How well do first-principles methods describe cubic SiAs2?

Volume. Calculations give 18.75 Å³/atom with vdW-DF3-opt2, 18.21 Å³/atom with PBEsol, 19.34 Å³/atom with RPBE, 18.09 Å³/atom with AM05, 19.17 Å³/atom with BEEF-vdW, 18.13 Å³/atom with PBE0, 18.5 Å³/atom with r2SCAN, 19.38 Å³/atom with B3LYP, 17.87 Å³/atom with LDA, 18.94 Å³/atom with PBE, 18.19 Å³/atom with HSE06, 18.13 Å³/atom with r2SCAN+D3, 19.22 Å³/atom with revPBE and 19.03 Å³/atom with LAK. In the lab it is 18.21 Å³/atom (diffraction).

Lattice constant a. Calculations give 6.113 Å with LAK, 6.386 Å with vdW-DF2, 6.031 Å with PBEsol, 6.149 Å with B3LYP, 6.014 Å with PBE0, 6.056 Å with r2SCAN, 5.986 Å with LDA, 5.979 Å with HSEsol, 6.127 Å with optB88-vdW, 6.106 Å with PBE, 5.969 Å with MS2, 6.021 Å with HSE06, 5.958 Å with revPBE+D3 and 6.085 Å with rev-vdW-DF2. Measurements give 6.023 Å (diffraction).